Computed values

Within DFT (LDA), wurtzite indium(III) arsenide is found to have a volume of 28 Å³ per atom. Experiment gives InAs (F-43m) a volume of 27.79 Å³/atom (diffraction).
W4Ir3RhCo2 [C2, No. 5] was studied in DFT-PBEsol, where its volume equals 14 Å³ per atom.
Ca6AlSnO2 [Fm-3m, No. 225] ((001)-plane biaxial strain: +3%) was studied in DFT-PBEsol, where its volume equals 23 Å³ per atom.
Within HSEsol, RhZn13 [C2/m, No. 12] is found to have a volume of 14 Å³ per atom.
Within DFT-r2SCAN, HfMn3Ga8 [P3m1, No. 156] (1.5 GPa) is found to have a volume of 16 Å³ per atom.
Hf6VSb2 [P-62m, No. 189] (6 GPa) was studied in DFT-PBEsol, where its volume equals 20 Å³ per atom.
Within DFT-r2SCAN, MgPbSe2 [P4/mmm, No. 123] is found to have a volume of 26 Å³ per atom.
Within DFT-r2SCAN, La2CuSn6 [Amm2, No. 38] ((001)-plane biaxial strain: +1%) is found to have a volume of 27 Å³ per atom.